Calculated properties

We ran r2SCAN on AgGaSe$_{2}$ (P3m1) and found that its volume is 21.9 Å³ per atom. As measured, AgGaSe2 (I-42d) has a volume of 24.42 Å³/atom (diffraction).